According to r2SCAN, hexagonal BCo4Nd [No. 191] has an ω_p of 3.10 eV, a Fermi-surface rms average of v_F of 3.16 ×10⁵ m/s, a figure of merit ρ_0λ of 18.8 ×10⁻¹⁶ Ω m², a plasma frequency along the direction where it is lowest of 2.69 eV, a largest principal plasma frequency of 3.78 eV and a ρλ product along the best axis of 16.7 ×10⁻¹⁶ Ω m².
At the r2SCAN level, tetragonal BaCu2P2 [No. 139] shows an ω_p of 2.32 eV, a Fermi-surface rms average of v_F of 5.52 ×10⁵ m/s, a figure of merit ρ_0λ of 52.6 ×10⁻¹⁶ Ω m², a plasma frequency along the direction where it is lowest of 1.92 eV, a largest principal plasma frequency of 2.49 eV and a ρλ product along the best axis of 47.3 ×10⁻¹⁶ Ω m².
At the r2SCAN+rVV10 level, 3R-NbSe2 [No. 160] shows an ω_p of 1.42 eV, a Fermi-surface rms average of v_F of 2.10 ×10⁵ m/s, a figure of merit ρ_0λ of 63.1 ×10⁻¹⁶ Ω m², a plasma frequency along the direction where it is lowest of 1.04 eV, a largest principal plasma frequency of 1.58 eV and a ρλ product along the best axis of 48.3 ×10⁻¹⁶ Ω m². In experiments on NbSe2 (P63/mmc), the plasma energy is 1.21 eV (along c, conductivity sum rule to 8).
According to r2SCAN, hexagonal BaPd3Sn2 [No. 183] has an ω_p of 3.76 eV, a Fermi-surface rms average of v_F of 5.62 ×10⁵ m/s, a figure of merit ρ_0λ of 22.8 ×10⁻¹⁶ Ω m², a plasma frequency along the direction where it is lowest of 3.03 eV, a largest principal plasma frequency of 4.91 eV and a ρλ product along the best axis of 15.9 ×10⁻¹⁶ Ω m².